First-principles data

| Crystal | Space group | System | Theory | Remark | Result | expt. |
|---|---|---|---|---|---|---|
| Sc3CoC4 | Immm | -1% uniaxial strain along [100] | SCAN | - | density of states within about 0.2 eV of the Fermi energy 0.345 states/eV per atom | - |
| Ni2NbZr | Pm | - | PBEsol+SOC | - | density of states within about 0.2 eV of the Fermi energy 1.090 states/eV per atom; Fermi-surface average of vF 1.879 10⁵ m/s | - |
| zirconium monotelluride | P-6m2 | - | GGA-PBE | doubtful | density of states within about 0.2 eV of the Fermi energy 0.161 states/eV per atom | - |
| Si2CGe | P-4m2 | (001) biaxial strain, ε∥ = +2%, ε⊥ = 0 | WC | - | density of states within about 0.2 eV of the Fermi energy 0.163 states/eV per atom | - |
| tetragonal MnCuAs | - | (001) in-plane biaxial strain of +1.5% | GGA-PBE | - | density of states within about 0.2 eV of the Fermi energy 0.282 states/eV per atom; maximum spin magnetic moment on a single atom 3.506 Bohr magnetons; total energy per atom referenced to zero strain 1.957 meV/atom; average in-plane normal stress (+ tensile, − compressive) 1.685 GPa | MnCuAs (tetragonal Cu2Sb type, P4/nmm): ordered moment 3.6 μB (film, for Mn, 300 K, neutron diffraction) |
| TiPbCSn | P3m1 | at p = 2 GPa | GGA-PBEsol | - | density of states within about 0.2 eV of the Fermi energy 0.751 states/eV per atom; spin polarization around the Fermi energy -1.73 %; maximum spin magnetic moment on a single atom 0.636 Bohr magnetons | - |
| Zr5C2N3 | C2/m | -0.75% uniaxial strain along [100] | GGA-PBE | - | density of states within about 0.2 eV of the Fermi energy 0.278 states/eV per atom | - |
| HfBaH6 | R-3m | at p = 1.5 GPa | optB88-vdW | - | density of states within about 0.2 eV of the Fermi energy 0.079 states/eV per atom | - |
| PbLi2SiSe4 | Pmm2 | at p = 2 GPa | GGA-PBEsol | - | density of states within about 0.2 eV of the Fermi energy 0.261 states/eV per atom | - |
| VWAs2Cl2 | P-6m2 | at p = 6 GPa | GGA-PBE | - | density of states within about 0.2 eV of the Fermi energy 0.581 states/eV per atom | - |
| ReAsF | P-6m2 | at p = 1.5 GPa | DFT-LDA | - | density of states within about 0.2 eV of the Fermi energy 0.655 states/eV per atom | - |
| C3Si5 | Cm | - | GGA-PBEsol | - | density of states within about 0.2 eV of the Fermi energy 0.165 states/eV per atom | - |
| GeZnSSe | P-6m2 | - | r²SCAN | - | density of states within about 0.2 eV of the Fermi energy 0.263 states/eV per atom | - |
| AlNiCoTi | P4mm | - | r²SCAN | - | density of states within about 0.2 eV of the Fermi energy 0.419 states/eV per atom; Fermi-surface average of vF 4.432 10⁵ m/s; spin polarization around the Fermi energy 37.21 %; maximum spin magnetic moment on a single atom 1.347 Bohr magnetons | - |
| NbHfSr2O6 | P4/mmm | at p = 9 GPa | r2SCAN+D3(BJ)-ATM | - | density of states within about 0.2 eV of the Fermi energy 0.210 states/eV per atom | - |
| PbSiGe2 | Pmm2 | -0.8% [100] uniaxial strain | GGA-PBE | - | density of states within about 0.2 eV of the Fermi energy 0.092 states/eV per atom; total energy per atom referenced to zero strain 0.423 meV/atom; longitudinal stress in uniaxial tension (+) or compression (−) -0.595 GPa | - |
| elemental tin | Pm-3m | - | WC | - | density of states within about 0.2 eV of the Fermi energy 0.577 states/eV per atom | - |
| ZnPd2Ni | P4/mmm | cell parameters taken from NiCu2Zn | GGA-PBEsol | - | density of states within about 0.2 eV of the Fermi energy 0.902 states/eV per atom; Fermi-surface average of vF 3.368 10⁵ m/s; spin polarization around the Fermi energy -12.64 %; maximum spin magnetic moment on a single atom 0.400 Bohr magnetons | - |
| HfTaS3Te | P3m1 | at p = 0.5 GPa | r2SCAN+rVV10 | - | density of states within about 0.2 eV of the Fermi energy 0.499 states/eV per atom | - |
| Ni2Al | P-3m1 | - | revTPSS | - | density of states within about 0.2 eV of the Fermi energy 0.528 states/eV per atom | - |
| diplatinum silicide | P63/mmc | - | GGA-PBE | - | density of states within about 0.2 eV of the Fermi energy 0.412 states/eV per atom | - |
| Al6Cu3Pt | Pm | -2% [001] uniaxial strain | DFT-LDA | - | density of states within about 0.2 eV of the Fermi energy 0.260 states/eV per atom | - |
| NaCl-type thorium monosulphide | - | - | GGA-PBEsol | - | density of states within about 0.2 eV of the Fermi energy 0.608 states/eV per atom; Fermi-surface average of vF 6.401 10⁵ m/s; G_VRH 39.98 GPa; modulus of elasticity (Hill average) 108.9 GPa; second-order elastic constant C11 332.2 GPa; second-order elastic constant C12 31.81 GPa | - |
| HFeS2 | Cmcm | at 3 GPa | SCAN | doubtful | density of states within about 0.2 eV of the Fermi energy 0.644 states/eV per atom | - |